{"compound": "V₂BaF₆", "space_group": "#162", "method": "TM", "remark": "not the ground state", "V/N [A^3/atom]": 16.1}
{"compound": "Au2Zn4GeSi", "space_group": "P-6m2", "method": "r2SCAN+D3(BJ)", "V/N [A^3/atom]": 16.7}
{"compound": "ordered Ga₀.₂₅Al₀.₇₅P₀.₇₅Sb₀.₂₅", "space_group": "#8", "system": "at 1 GPa", "method": "GFN1-xTB (tight binding)", "V/N [A^3/atom]": 22.1}
{"compound": "PtZnLa₂O₆", "space_group": "#148", "method": "DFT-PBEsol", "V/N [A^3/atom]": 12.3}
{"compound": "SnZrSSe₃", "space_group": "#156", "system": "at 2 GPa", "method": "r2SCAN+D3(BJ)", "V/N [A^3/atom]": 23.8}
{"compound": "rock-salt SrSe", "space_group": "#225", "method": "r2SCAN+D3(BJ)", "V/N [A^3/atom]": 30.3, "experiment": "volume = 30.23 Å³/atom (diffraction)"}
{"compound": "NiSiP", "space_group": "#216", "method": "DFT (LDA)", "V/N [A^3/atom]": 13.3}
{"compound": "B11 CuTi", "system": "under biaxial strain of -1.2% in the (100) plane", "method": "DFT (r2SCAN)", "V/N [A^3/atom]": 14.0, "experiment": "unstrained CuTi (P4/nmm): volume = 14.22 Å³/atom (diffraction)"}
{"compound": "ordered Cd₀.₂Zn₀.₈S₀.₂Se₀.₈", "space_group": "#119", "method": "DFT (LDA)", "V/N [A^3/atom]": 22.2}
{"compound": "α-cristobalite GeO₂", "method": "r2SCAN+D3(BJ)-ATM", "V/N [A^3/atom]": 14.3, "experiment": "GeO2 (P42/mnm): volume = 9.21 Å³/atom (diffraction)"}
{"compound": "Pb₂CaBr₅Cl", "space_group": "#8", "method": "PET-OMat-S (machine-learned potential)", "V/N [A^3/atom]": 35.2}
{"compound": "Cd₅Mg₂STe₆", "space_group": "#160", "method": "DFT (r2SCAN)", "V/N [A^3/atom]": 33.2}
{"compound": "ordered Cd₀.₅Hg₀.₅Se₀.₅Te₀.₅", "space_group": "#25", "method": "DFT-PBEsol", "V/N [A^3/atom]": 31.3}
{"compound": "ordered LaW₂Si₀.₅Ge₁.₅C", "space_group": "#107", "system": "-1.6% [110] uniaxial strain", "method": "DFT (r2SCAN)", "V/N [A^3/atom]": 16.7}
{"compound": "ordered CuHgScTe₀.₅S₂.₅", "space_group": "#1", "method": "DFT-PBEsol", "V/N [A^3/atom]": 23.1}
{"compound": "Al₂GaAs₂P", "space_group": "#8", "method": "rev-vdW-DF2", "V/N [A^3/atom]": 22.4}